First-principles data

At the DFT (r2SCAN) level, La1 S1 (Fm-3m) (with the lattice vectors of LaSe) shows an electronic DOS in a window of about ±0.2 eV centered on the Fermi energy of 0.645 states/eV per atom, a ⟨v<sub>F</sub>⟩ of 6.379 10⁵ m/s, a G<sub>VRH</sub> of 33.40 GPa, a Hill Young's modulus E<sub>H</sub> of 81.48 GPa, a c<sub>11</sub> of 115.7 GPa and a c<sub>12</sub> of 14.80 GPa.

At the PBE0 level, As2 O3 (Pccn) shows a calculated energy band gap of 4.80 eV. When As2 O3 (monoclinic, P21/c) is measured, the band gap is 4.0 eV.

At the DFT-PBE level, Cl1 Li4 N1 (R-3m) (under biaxial strain of -2% in the (0001) plane) (remark: doubtful) shows a direction-averaged hole mass m<sub>h</sub> (harmonic mean) of 0.985 m₀.

According to optB86b-vdW, F2 H1 Na1 (R-3m) (remark: without LO-TO splitting) has a highest phonon wavenumber at q = 0 (without LO–TO splitting) of 1579 1/cm. Measurements on F2 H1 Na1 (R-3m) find a highest zone-centre phonon of 1500 cm⁻¹ (A2u, HF2 asymmetric stretch, broad band, vibrational and neutron spectroscopy).

According to DFT-PBEsol, As1 Co1 Ni1 P1 (Pmm2) (at 8 GPa) has an electronic DOS in a window of about ±0.2 eV centered on the Fermi energy of 0.556 states/eV per atom.

According to PET-MAD-S 1.6 (machine-learned potential), Te (Pm-3m) has a bulk modulus K of 48 GPa. In experiments on Te (trigonal chain structure, P3121), the bulk modulus is 19.4 GPa (high-pressure x-ray diffraction).

At the SevenNet-l3i5 (machine-learned potential) level, Co1 Mg2 (P6<sub>2</sub>22) (remark: without LO-TO splitting) shows a highest phonon wavenumber at q = 0 (without LO–TO splitting) of 266 1/cm.

At the DFT (r2SCAN) level, rocksalt LaAs (Fm-3m) (remark: doubtful) shows an electronic DOS in a window of about ±0.2 eV centered on the Fermi energy of 0.047 states/eV per atom.

At the DFT (r2SCAN) level, ordered Hf<sub>0.25</sub>Ti<sub>0.75</sub>N (R-3m) (uniaxially strained by -1% along [0001]) shows an a-axis length of 3.066 Å, a unit-cell parameter c of 29.52 Å, a theoretical density of 7.839 g cm⁻³, a mean NN distance of 2.147 Å, a smallest first-neighbour distance of titanium of 2.130 Å and a d<sub>max</sub> from Ti to its first coordination shell of 2.158 Å.

At the DFT (r2SCAN) level, Ge3C2S2 (P3) (+1% biaxial strain in the (0001) plane) shows an elastic strain energy of 0.359 meV atom⁻¹ and a mean biaxial stress (tension positive) of 0.428 GPa.

At the DFT (LDA) level, CaMgCl4 (C2/m) (C2/m order with 50% unlike pairs) (remark: doubtful: it includes the strain energy of another functional's geometry) shows an E<sub>f</sub> of -2.31 eV atom⁻¹.

At the DFT-PBEsol level, a sheet of Y2Sb4Te9 shows an IP of 5.18 eV.